We ran PET-OMat-S (machine-learned potential) on Ga$_3$AlN$_2$As$_2$ (space group Pm, no. 6) ((001) biaxial strain, ε$_∥$ = +2%, ε$_⊥$ = 0) and found that its strain energy E$_s$ is 8.026 meV per atom and its mean in-plane normal stress in the tension-positive convention is 3.707 GPa.

When beta-diuranium trinitride is calculated with DFT-PBEsol, the density of electronic states g(E) within roughly 0.2 eV on either side of the Fermi level is 1.004 states/eV per atom and the spin polarization P close to the Fermi level is 72.70 %.

Experiment gives unstrained MgCu2SiSe4 (Pmn21) a volume of 21.98 Å³/atom (293 K, diffraction). When MgCu2SiSe4 (space group Pmn21) (+4.5% biaxial strain in the (010) plane) is calculated with DFT-PBEsol, the cell volume per atom is 23 Å3/atom.

We ran rVV10 on C$_4$H$_{16}$Cl$_6$N$_2$Pt (space group Immm, no. 71) (-0.8% axial strain in the [100] direction) (remark: doubtful) and found that its m$_e$* is 1.48 m_e.

We ran DFT-PBEsol on IrO6Sr2Zr (space group C2/m, no. 12) (remark: doubtful: two programs disagree under PBEsol) and found that its spin polarization P close to the Fermi level is -23.71 %.

When Sn4CSi3 (space group Amm2) (+0.5% biaxial strain in the (001) plane) is calculated with OFR2, the theoretical E$_g$ is 0.0 eV.

When PdCu2Ag (space group P4/mmm) is calculated with HSE12s, the density of electronic states g(E) within roughly 0.2 eV on either side of the Fermi level is 0.211 states/eV per atom, the mean Fermi speed is 10.56 10⁵ m/s, the Hill-averaged shear modulus G$_H$ is 37.11 GPa, the aggregate Young's modulus Y (VRH) is 100.8 GPa, the c$_{11}$ is 170.6 GPa and the c$_{12}$ is 78.24 GPa.

We ran GFN1-xTB (tight binding) on In2PAs (space group Pm) (remark: without LO-TO splitting) and found that its highest optical phonon frequency at Γ is 335 1/cm.

When Cs$_2$Cu$_2$ZrTe$_4$ (space group C222, no. 21) is calculated with DFT (r2SCAN), the m$_e$* is 0.61 m_e.

We ran DFT (LDA) on Cu$_3$Ni$_3$Cd$_2$ (space group Pmmm, no. 47) (lattice fixed to that of Pt$_3$Ni$_3$Cd$_2$) and found that its density of electronic states g(E) within roughly 0.2 eV on either side of the Fermi level is 0.680 states/eV per atom.

We ran PET-OMat-S (machine-learned potential) on Nb$_2$Ru (space group P$\bar{3}$m1, no. 164) and found that its Hill-averaged shear modulus G$_H$ is 83.18 GPa, its aggregate Young's modulus Y (VRH) is 220.5 GPa, its c$_{11}$ is 314.5 GPa, its c$_{12}$ is 153.1 GPa, its c$_{13}$ is 162.9 GPa and its c$_{33}$ is 309.5 GPa.

We ran DFT-PBEsol on Co5Si3 (space group Cmmm) (on the lattice of Co5Ge3) and found that its magnetization M is 0.1 μB per atom.

We ran DFT (LDA) on Y$_2$CoNi$_4$Si$_3$ (space group P$\bar{4}$m2, no. 115) (under 4 GPa) and found that its density of electronic states g(E) within roughly 0.2 eV on either side of the Fermi level is 0.861 states/eV per atom, its spin polarization P close to the Fermi level is -20.26 % and its maximum spin magnetic moment on a single atom is 1.216 Bohr magnetons.

When BaCo$_2$Si (space group P6$_3$/mmc, no. 194) is calculated with HSE12, the theoretical E$_g$ is 0.0 eV.

We ran BEEF-vdW on TiGeO$_4$ (space group I$\bar{4}$, no. 82) ((001) biaxial strain, ε$_∥$ = +1.5%, ε$_⊥$ = 0) (remark: doubtful) and found that its m$_e$* is 3.93 m_e.

Experimentally, unstrained C3H5N9 (P-1) has a volume of 9.92 Å³/atom (150 K, diffraction). We ran rVV10 on C$_3$H$_5$N$_9$ (space group P$\bar{1}$, no. 2) ((001) in-plane biaxial strain of +3%) and found that its cell volume per atom is 10 Å3/atom.

We ran AM05 on Ti$_2$MoGe$_2$ (space group P4/mbm, no. 127) and found that its formation energy from the elements is -0.6 eV atom⁻¹.

We ran DFT-PBEsol on TiNb$_2$WCo$_2$ (space group I4mm, no. 107) ((001) in-plane biaxial strain of -1.5%) and found that its cell volume per atom is 14 Å3/atom.

When KAg2TlSe2 (space group P-3m1) is calculated with PET-OMat-S (machine-learned potential), the formation energy from the elements is -0.5 eV atom⁻¹.

When Au2NiIn (space group I4/mmm) is calculated with hybrid DFT (HSE06), the Θ$_D$ (elastic) is 163.8 K.

Experiment gives CdSe (phase not stated) a band gap of 1.74 eV (bulk, direct). When cadmium(II) selenide (space group P6$_3$/mmc, no. 194) (starting from the C2/m structure) is calculated with rSCAN, the theoretical E$_g$ is 0.7 eV.

We ran DFT-PBEsol on In2Bi3Sb (space group P-6m2) (-1.5% uniaxial strain along [0001]) (remark: doubtful: the k-mesh, or the interpolation on it, may be too coarse) and found that its cell volume per atom is 29 Å3/atom.

When BaTiPb2O6 (space group P4mm) is calculated with revTPSS (remark: doubtful: it includes the strain energy of another functional's geometry), the formation energy from the elements is -2.0 eV atom⁻¹.

We ran PET-OMat-S (machine-learned potential) on FeRh$_2$In (space group P4/mmm, no. 123) and found that its Hill-averaged shear modulus G$_H$ is 59.42 GPa, its aggregate Young's modulus Y (VRH) is 159.7 GPa, its c$_{11}$ is 220.6 GPa, its c$_{12}$ is 146.3 GPa, its c$_{13}$ is 148.9 GPa and its c$_{33}$ is 202.0 GPa.